Computed values

wurtzite CdS (space group P63mc), at 6 GPa
functional: Stillinger-Weber (force field)
volume: 23 Å³/atom
observed: CdS (P63mc) at ambient pressure: volume = 25.12 Å³/atom (diffraction)

wurtzite aluminum nitride (space group P6_3mc), -1% equibiaxial strain in (0001)
functional: MEAM (force field)
volume: 10 Å³/atom
observed: unstrained AlN (P63mc): volume = 10.43 Å³/atom (diffraction)

α-CsCl (space group Pm-3m), at 4.5 GPa
functional: r2SCAN
volume: 30 Å³/atom
observed: CsCl (Pm-3m) at ambient pressure: volume = 35.04 Å³/atom (diffraction)

antifluorite rubidium selenide, +2.4% equibiaxial strain in (001)
functional: PBEsol
volume: 43 Å³/atom
observed: unstrained Rb2Se (Fm-3m): volume = 42.97 Å³/atom (diffraction)

Ag2Sn (space group Fm-3m)
functional: MACE-MPA-0 (machine-learned potential)
volume: 24 Å³/atom

AgAlO2 (space group P63/mmc), at 4 GPa
functional: PBEsol
volume: 11 Å³/atom
observed: AgAlO2 (P63/mmc) at ambient pressure: volume = 11.09 Å³/atom (diffraction)

fluorite-type PtGa2 (space group Fm-3m)
functional: PBE
volume: 18 Å³/atom
observed: volume = 17.21 Å³/atom (diffraction)

MoSiC2 (space group P63mc)
functional: r2SCAN
volume: 12 Å³/atom